DFT results

Formula	Space group	System	expt.	Functional	Result
fergusonite YNbO4	-	(010) biaxial strain, ε = -1.5%	YNbO4 (C2/c): a = 7.645, b = 10.999, c = 5.317 Å (structure refinement by Weitzel & Schröcke, on the paper's own axes); unstrained YNbO4 (C2/c): density = 5.52 g/cm³	HSE06	cell length a 6.928 angstrom; lattice parameter b 11.09 angstrom; length of lattice vector c 4.990 angstrom; mass density 5.681 g cm⁻³; mean nearest-neighbour distance 1.933 angstrom; minimum distance from Nb to its nearest neighbors 1.838 angstrom
Zr3Pd4In2	P-3m1	-	-	r2SCAN	cell length a 4.652 angstrom; length of lattice vector c 8.814 angstrom; mass density 9.340 g cm⁻³; mean nearest-neighbour distance 2.757 angstrom; minimum distance from Zr to its nearest neighbors 2.770 angstrom; maximum first-shell Zr–neighbour separation r_max 3.433 angstrom
Ge3Bi2Te6	R3m	at p = 0.5 GPa	Ge3Bi2Te6 (R3m) at ambient pressure: density = 7.15 g/cm³ (directly measured density); Ge3Bi2Te6 (R3m) at ambient pressure: a = 4.21, c = 61 Å (diffraction)	r2SCAN+rVV10	cell length a 4.231 angstrom; length of lattice vector c 64.08 angstrom; mass density 7.029 g cm⁻³; mean nearest-neighbour distance 2.933 angstrom; average distance from the Te site to the atoms in its nearest-neighbour shell 3.051 angstrom
Sr2Ni2As2N	C2/m	uniaxial strain ε = -1% along [001]	-	r2SCAN	cell length a 11.58 angstrom; lattice parameter b 3.975 angstrom; length of lattice vector c 6.980 angstrom; mass density 5.773 g cm⁻³; mean nearest-neighbour distance 2.206 angstrom; minimum distance from As to its nearest neighbors 2.358 angstrom
Fe7Pt	Cmmm	-	-	PBEsol	cell length a 2.852 angstrom; lattice parameter b 4.142 angstrom; length of lattice vector c 15.90 angstrom; mass density 10.36 g cm⁻³; mean nearest-neighbour distance 2.408 angstrom; minimum distance from Fe to its nearest neighbors 2.385 angstrom
Sc3CuO	Cmcm	uniaxial strain ε = +2% along [100]	-	r2SCAN	cell length a 3.365 angstrom; lattice parameter b 11.24 angstrom; length of lattice vector c 8.621 angstrom; mass density 4.367 g cm⁻³; mean nearest-neighbour distance 2.356 angstrom; minimum distance from Sc to its nearest neighbors 2.251 angstrom
Pb3Se4	Pbam	-	-	PBEsol	cell length a 7.801 angstrom; lattice parameter b 11.62 angstrom; length of lattice vector c 4.317 angstrom; mass density 7.957 g cm⁻³; mean nearest-neighbour distance 2.880 angstrom
Co3AgCu2	P3m1	-	-	r2SCAN	cell length a 2.577 angstrom; length of lattice vector c 12.80 angstrom; mass density 9.288 g cm⁻³; mean nearest-neighbour distance 2.500 angstrom